Formula, Space group, System, measured, Functional, Remark, Result
tetragonal In2GaN3, "I-4m2, #119", -, -, LDA, doubtful: the gap is so narrow that the bands may be crossed or inverted, calculated minimum direct band gap 0.087 eV
triclinic NBrCl, "P-1, #2", +2.4% (100) biaxial strain, -, HSE06+D3, -, calculated minimum direct band gap 3.246 eV
1T-HfS2, P-3m1, +1.2% shear strain between [1-100] and [11-20], -, r²SCAN+D3(BJ), -, calculated minimum direct band gap 2.233 eV
BaIn2SnO6, R3, -, -, BLYP, -, calculated minimum direct band gap 1.347 eV
hexagonal ordered TlAgSe0.5Te0.5, "P-6m2, #187", -, -, HISS, -, calculated minimum direct band gap 0.441 eV; directional harmonic mean hole mass ⟨1/m_h*⟩⁻¹ 0.134 m0
wurtz-stannite CZSiS, -, 5 GPa, "Cu2ZnSiS4 (wurtz-stannite, Pmn21) at ambient pressure: smallest direct gap = 3.32 eV (300 K)", r²SCAN+D3(BJ)-ATM, -, calculated minimum direct band gap 2.037 eV
orthorhombic CsTlSnCl5Br, "Imm2, #44", -, -, HSE06, -, calculated minimum direct band gap 3.653 eV
Mg2Zn2S3Se, P3m1, -1% uniaxial strain along [11-20], -, SOGGA, -, calculated minimum direct band gap 1.747 eV
HgBe5S3Se3, P3m1, -, -, GW (G0W0 from r²SCAN), -, calculated minimum direct band gap 2.541 eV
In3GaSe2S2, Cm, -, -, HLE16, -, calculated minimum direct band gap 1.901 eV
FeSi-type RuSi, P213, "-3% biaxial strain in the (111) plane, other dimensions held", unstrained RuSi (P213): band gap = 0.31 eV (activated resistivity), PBE0, doubtful, calculated minimum direct band gap 1.349 eV
monoclinic Li2BaCdSb2, "C2/m, #12", -, -, PBEsol, doubtful: the gap is so narrow that the bands may be crossed or inverted, calculated minimum direct band gap 0.631 eV